Computed values

When HgPbSe2 (Pmc2_1, orthorhombic) is calculated with AM05, the formation energy is -0.34 eV per atom.
We ran r²SCAN on SrBeSbH (P3m1, trigonal) (-1.5% [0001] uniaxial strain) (remark: without LO-TO splitting) and found that its top zone-centre optical mode is 1532 1/cm.
When AlB2P2As (I-4m2, tetragonal) ((001) in-plane biaxial strain of +2%) is calculated with evGW0@r2SCAN, the calculated band gap is 1.57 eV.
We ran PBEsol on Tl2PBi (I-42d, tetragonal) and found that its bulk elastic modulus is 40 GPa.
We ran PBEsol on Ca2InO3F (P4/nmm, tetragonal) and found that its volume per atom is 14.4 A^3/atom.
When InGaAl4Sb6 (P3m1, trigonal) is calculated with PET-MAD-S 1.6 (machine-learned potential), the lowest optical-branch frequency at the BZ center (negative for an imaginary mode) is 26.60 1/cm, the orientation-averaged phonon thermal conductivity at 300 K is 15.88 W/(m K), the lattice thermal conductivity perpendicular to the c axis at 300 K is 19.05 W/(m K), the phonon thermal conductivity along the c-axis at 300 K is 9.545 W/(m K) and the isotopically pure lattice thermal conductivity κ_pure at 300 K, averaged over x, y and z is 16.16 W/(m K).
We ran SG4 on BaLaCu4 (P6/mmm) and found that its lowest optical-branch frequency at the BZ center (negative for an imaginary mode) is 57.15 1/cm.
We ran WC on Na3As-type Na3Sb (at 2 GPa) and found that its calculated E_g (direct) is 0.625 eV. As measured, Na3Sb (hexagonal, Na3As type, P63/mmc) has a band gap of 1.1 eV (n-type).
We ran r²SCAN on In2Al2N3P (Pmm2, orthorhombic) and found that its lowest optical-branch frequency at the BZ center (negative for an imaginary mode) is 83.28 1/cm.
We ran MACE-MPA-0 (machine-learned potential) on MnFeNi4Cu2N2 (I4/mmm, tetragonal) (remark: not the ground state) and found that its volume per atom is 10.8 A^3/atom.
When Ra2SrBr6 (P-62m, hexagonal) is calculated with PET-MAD-S 1.6 (machine-learned potential), the formation energy is -2.56 eV per atom.
We ran HSE06 on L12 TaCo3 (Pm-3m) (+2.4% biaxial strain in the (111) plane) and found that its volume per atom is 11.9 A^3/atom. Experimentally, unstrained TaCo3 (Pm-3m) has a volume of 12.36 Å³/atom (diffraction).